According to Tersoff (force field), wurtzite SiC (+0.8% equibiaxial strain in (10$\bar{1}$0)) has a strain energy of 2.187 meV/atom and a mean biaxial stress (tension positive) of 4.412 GPa.
According to CHGNet 0.3.0 (machine-learned potential), the barium nickel chromium oxide Ba$_{2}$NiCrO$_{6}$ (#123) (remark: doubtful: it relaxed to a cell whose proportions differ from the given one's by over 8%) has a K$_{0}$ of 100 GPa.
According to PBE, the Ni-Co-Ag compound NiCo$_{2}$Ag (#123) has a density of states N(E) averaged over approximately E$_{F}$ ± 0.2 eV of 1.411 states/eV per atom, an average Fermi velocity of 2.398 10⁵ m/s, a spin polarization ratio near the Fermi energy of -78.63 %, a highest spin moment of any atom of 1.778 μB, an unscreened plasma energy averaged over polarisation directions of 6.179 eV and an intraband plasma energy for polarisation parallel to the basal plane of 6.046 eV.
According to LDA, the lead lanthanum hafnium oxide PbLa$_{2}$HfO$_{6}$ (#14) has an effective mass of electrons of 0.81 m₀.
At the HSE06 level, ordered Sn$_{0.5}$Ge$_{0.25}$Si$_{0.25}$ (#115) (under 4.5 GPa pressure) shows a calculated E$_{g}$ of 0.7 eV.
At the LDA level, the Al-Cu compound AlCu (#221) (under 2 GPa pressure) shows a calculated E$_{g}$ of 0.0 eV. In experiments on AlCu (C2/m) at ambient pressure, the band gap is 0 eV (metallic, no gap).
At the r2SCAN+D4 level, AuAlOSe (#25) (remark: doubtful) shows a density of states N(E) averaged over approximately E$_{F}$ ± 0.2 eV of 0.326 states/eV per atom.
At the PET-OMat-S (machine-learned potential) level, Ta2Cr3NbC6 (Pmmm) (+1.5% uniaxial strain along [010]) shows a V/N of 10 A^3/atom.
According to PBE+D3, LiOH (#129) (-1.5% uniaxial strain parallel to [100]) has a V/N of 8 A^3/atom. In experiments on unstrained LiOH (P4/nmm), the volume is 9.08 Å³/atom (diffraction).
According to PET-OMat-S (machine-learned potential), a 2D form of BiSbIBr$_{5}$ (biaxial in-plane strain ε = +1.5%) has a strain energy of 1.324 meV/atom and a mean normal membrane stress (tension positive) of 0.236 N/m.
At the SevenNet-0 (machine-learned potential) level, GaLuO3 (R-3) (remark: without LO-TO splitting) shows an ω$_{max}$(Γ) of 626 cm⁻¹.
At the PBEsol level, half-Heusler NiScSb shows a ΔE$_{f}$ of -1.0 eV per atom.
According to r²SCAN, a 2D form of ZrSn$_{2}$S$_{3}$Se$_{3}$ (constrained to the TiSn$_{2}$S$_{3}$Se$_{3}$ lattice) has an effective mass of electrons of 0.38 m₀.
According to LDA, YIn3N4 (Pm-3m) has a K$_{0}$ of 184 GPa.
At the r²SCAN level, the iron nickel boride FeNiB$_{2}$ (#119) shows a calculated E$_{g}$ of 0.0 eV.
At the Tersoff (force field) level, wurtzite GaAs shows a modulus of rigidity (Hill average) of 39.21 GPa, an isotropic Young's modulus in the Voigt–Reuss–Hill (VRH) scheme of 99.87 GPa, a total energy per atom referenced to the zinc-blende (B3) structure of 0.00 meV/atom, a Voigt-Reuss-Hill Poisson ratio ν$_{VRH}$ of 0.274, a Vickers hardness H$_{V}$ from an empirical formula of 5.920 GPa and a longitudinal sound speed in the polycrystalline material of 4.863 km s⁻¹. Experimentally, GaAs (F-43m) has a shear modulus of 47 GPa (polycrystal, 298 K), a Young's modulus of 116 GPa, a Poisson's ratio of 0.244 (isotropic average of measured elastic constants) and a longitudinal speed of sound of 5.24 km/s. Experimentally, GaAs (zinc blende, F-43m) has a microindentation hardness of 721 kgf/mm², or 7.07 GPa (20 g load, PMT-3 microhardness tester).
According to MACE-MPA-0+D3(BJ) (machine-learned potential), the sodium tantalum niobium oxide Na$_{2}$TaNbO$_{6}$ (#146) has a modulus of rigidity (Hill average) of 42.71 GPa, an isotropic Young's modulus in the Voigt–Reuss–Hill (VRH) scheme of 109.2 GPa, a single-crystal elastic constant C11 of 196.5 GPa, a single-crystal elastic constant C12 of 87.88 GPa, a single-crystal elastic constant C13 of 30.99 GPa and a single-crystal elastic constant C33 of 106.3 GPa.
According to r²SCAN, ZrTa2C3 (P-3m1) has a D$_{calc}$ of 11.56 g/cc, an average nearest-neighbor distance of 2.254 Å, a cell length a of 3.210 Å, a c of 7.877 Å and an average of the 6 shortest interatomic distances from the Zr site of 2.328 Å.
According to PET-OMat-S (machine-learned potential), the Co-Ru compound CoRu (#123) has a V/N of 12 A^3/atom.
According to PET-OMat-S+D3(BJ) (machine-learned potential), the indium gallium antimonide InGa$_{2}$Sb$_{3}$ (#186) has a modulus of rigidity (Hill average) of 23.41 GPa, an isotropic Young's modulus in the Voigt–Reuss–Hill (VRH) scheme of 59.92 GPa, a single-crystal elastic constant C11 of 78.13 GPa, a single-crystal elastic constant C12 of 33.99 GPa, a single-crystal elastic constant C13 of 22.03 GPa and a single-crystal elastic constant C33 of 96.16 GPa.
At the EAM (force field) level, C15 TaCo$_{2}$ (+2.4% uniaxial strain parallel to [001]) shows a strain energy of 3.554 meV/atom and a uniaxial stress (tension positive) of 3.664 GPa.
According to mBJ, BaSrHf2O6 (Amm2) ((001) in-plane biaxial strain of -1%) has a calculated minimum direct band gap of 5.467 eV.
According to CHGNet 0.3.0 (machine-learned potential), ordered Hf$_{0.4}$Ti$_{0.6}$N (#166) (+2% biaxial (0001) strain at constant perpendicular cell length) has a strain energy of 11.80 meV/atom and a mean biaxial stress (tension positive) of 8.856 GPa.
At the PBEsol level, the lead aluminum tantalum oxide Pb$_{2}$AlTaO$_{6}$ (#225) shows a D$_{calc}$ of 9.938 g/cc, an average nearest-neighbor distance of 2.100 Å, a cell length a of 7.830 Å and an average of the 12 shortest interatomic distances from the Pb site of 2.769 Å.